Simulation summary

BaMgSe2 (Cmcm)
functional: GW (G0W0 from r2SCAN)
calculated band-gap energy: 3.63 eV

KInW2O8 (P-3m1)
functional: DFT-r2SCAN
calculated band-gap energy: 5.20 eV

LiBiTi2O6 (R3)
functional: DFT-r2SCAN
calculated band-gap energy: 3.07 eV

Sm3NiGaS7 (P63)
functional: DFT-HSE06
remark: 4f levels left out
calculated band-gap energy: 2.87 eV

CmTaO4 (P2/c)
functional: DFT-HSE06
calculated band-gap energy: 5.25 eV

Mg2PtSi (P63/mmc)
functional: DFT-HSE06
calculated band-gap energy: 0.00 eV

La2ZnTiO6 (R-3)
functional: DFT-HSE06
calculated band-gap energy: 4.85 eV
measured: La2ZnTiO6 (P21/c): band gap 3.9 eV (powder, diffuse reflectance)

C28H22Cl2N4O8Re2 (P-1)
functional: DFT-HSE06
calculated band-gap energy: 3.06 eV

Sr2ZnSb2 (Cmc21)
functional: DFT-HSE06
calculated band-gap energy: 0.95 eV

Cu3MnS4 (I-42m)
functional: DFT-HSE06
calculated band-gap energy: 0.00 eV

(Cl2)(AsF6) (C2/m)
functional: r2SCAN+rVV10
calculated band-gap energy: 0.60 eV

Cs2Pt(CO3)2 (C2/m)
functional: DFT-HSE06
calculated band-gap energy: 3.18 eV